In2PSb (R3m), +2% biaxial strain in the (0001) plane, other dimensions held
functional: GGA-PBE
mean density of states in a window of roughly ±0.2 eV centred on E_F: 0.065 states/eV per atom
average in-plane stress (tensile positive): 1.934 GPa

GaC6 (P6/mmm)
functional: optB88-vdW
mean density of states in a window of roughly ±0.2 eV centred on E_F: 0.275 states/eV per atom

GaInAsSb (#160), +1.5% biaxial strain in the (0001) plane
functional: DFT-LDA
mean density of states in a window of roughly ±0.2 eV centred on E_F: 0.104 states/eV per atom
elastic strain energy: 3.682 meV per atom
average in-plane stress (tensile positive): 1.463 GPa

Al3Cu2Ni (#164)
functional: GGA-PBEsol
mean density of states in a window of roughly ±0.2 eV centred on E_F: 0.214 states/eV per atom

VSiC2 (#156), +1.6% biaxial strain in the (0001) plane
functional: GGA-PBE
mean density of states in a window of roughly ±0.2 eV centred on E_F: 0.393 states/eV per atom

Ag (#225)
functional: revPBE
mean density of states in a window of roughly ±0.2 eV centred on E_F: 0.281 states/eV per atom
Fermi-surface average of v_F: 13.76 10⁵ m/s
directionally averaged bare plasma frequency: 8.864 eV
directionally averaged resistivity–mean free path product: 8.842 10⁻¹⁶ Ω m²
measured: plasma energy = 9.01 eV (Drude fit by eye to infrared optical constants)

Ni4AuCuSn2 (R-3m)
functional: GGA-PBEsol
mean density of states in a window of roughly ±0.2 eV centred on E_F: 0.506 states/eV per atom

PtPd3Ni2Si3 (Amm2), +2% uniaxial strain along [001], other dimensions held
functional: GGA-PBEsol
mean density of states in a window of roughly ±0.2 eV centred on E_F: 0.216 states/eV per atom
elastic strain energy: 4.486 meV per atom
uniaxial stress σ (positive in tension): 5.451 GPa

InBNP (#187), on the lattice of GaBNP
functional: DFT-LDA
mean density of states in a window of roughly ±0.2 eV centred on E_F: 0.121 states/eV per atom

HfZrNb2N4 (Pmm2)
functional: GGA-PBEsol
mean density of states in a window of roughly ±0.2 eV centred on E_F: 0.365 states/eV per atom

Mg3Sn2As2O2 (#139)
functional: PW91
mean density of states in a window of roughly ±0.2 eV centred on E_F: 0.050 states/eV per atom

GaLi2PTe (#123)
functional: GGA-PBEsol
mean density of states in a window of roughly ±0.2 eV centred on E_F: 0.254 states/eV per atom

hcp Ru (#194), at 10 GPa
functional: GGA-PBE
mean density of states in a window of roughly ±0.2 eV centred on E_F: 0.806 states/eV per atom
Fermi-surface average of v_F: 6.516 10⁵ m/s

ScTaC2 (P63/mmc), on the lattice of ScTaN2
functional: GGA-PBEsol
mean density of states in a window of roughly ±0.2 eV centred on E_F: 0.162 states/eV per atom

ScLaP (#139)
functional: r²SCAN
remark: doubtful: the average over energy may be far from the value at the Fermi level itself, and can even change the other way
mean density of states in a window of roughly ±0.2 eV centred on E_F: 1.196 states/eV per atom

B2 RuSc (#221), at 12 GPa
functional: TPSS
mean density of states in a window of roughly ±0.2 eV centred on E_F: 0.759 states/eV per atom
Fermi-surface average of v_F: 5.983 10⁵ m/s

VMg4N4 (#215), +2.4% biaxial strain in the (001) plane, other dimensions held
functional: GGA-PBE
mean density of states in a window of roughly ±0.2 eV centred on E_F: 0.332 states/eV per atom
near-E_F spin polarization: 99.98 %
maximum site-projected spin moment: 0.862 μ_B

Co3Fe5 (#229), +1.6% biaxial strain in the (001) plane
functional: DFT-LDA
mean density of states in a window of roughly ±0.2 eV centred on E_F: 0.417 states/eV per atom
near-E_F spin polarization: -26.21 %
maximum site-projected spin moment: 2.760 μ_B

Sc2RuFeO6 (C2/m)
functional: r²SCAN
mean density of states in a window of roughly ±0.2 eV centred on E_F: 0.255 states/eV per atom
near-E_F spin polarization: -76.75 %
maximum site-projected spin moment: 3.787 μ_B

La2AgPb (P4/mmm), at 6 GPa
functional: GGA-PBEsol
remark: doubtful: the average over energy may be far from the value at the Fermi level itself, and can even change the other way
mean density of states in a window of roughly ±0.2 eV centred on E_F: 0.841 states/eV per atom

FeZrPb2O6 (#225)
functional: GGA-PBE
mean density of states in a window of roughly ±0.2 eV centred on E_F: 0.376 states/eV per atom
near-E_F spin polarization: -99.99 %
maximum site-projected spin moment: 1.623 μ_B

D022 Ga3Ta
functional: GGA-PBE
mean density of states in a window of roughly ±0.2 eV centred on E_F: 0.213 states/eV per atom

FeSrNO2 (#123), at 7.5 GPa
functional: r²SCAN
mean density of states in a window of roughly ±0.2 eV centred on E_F: 0.383 states/eV per atom
near-E_F spin polarization: 29.80 %
maximum site-projected spin moment: 2.506 μ_B

In3Cu2 (#12), at 7.5 GPa
functional: PBEsol+D3(BJ)
mean density of states in a window of roughly ±0.2 eV centred on E_F: 0.330 states/eV per atom